Simulation summary

* Ti4Zr (I4/m, no. 87): EAM (force field) volume 18.8 Å³ per atom
* rock salt AgBr, point defect O_Br, 1 of 16 replaced: AM05 calculated widest gap near the Fermi level 0.250 eV, calculated gap between filled and empty levels 0.000 eV [expt.: undoped AgBr (Fm-3m): band gap = 2.5 eV (powder, UV-vis diffuse reflectance)]
* L12 Co3V, point defect Mo_V, 1 of 8 replaced: PBEsol substitution energy 0.65 eV
* InZn2Ca2 (P4/mbm, no. 127), point defect Mg_In, 1 of 6 replaced: HSE06 density of states within about 0.4 eV of the Fermi level 0.489 states/eV per atom